HSE06 predicts that fergusonite yttrium orthoniobate (C2/c, No. 15) (-2.25% biaxial strain in the (010) plane) has a mean atomic volume of 12 Å3/atom. When unstrained YNbO4 (C2/c) is measured, the volume is 12.22 Å³/atom (diffraction).
r2SCAN+D3(BJ) predicts that Nb2Mo3Se10 (Cm) (at 1 GPa) has a mean atomic volume of 20 Å3/atom.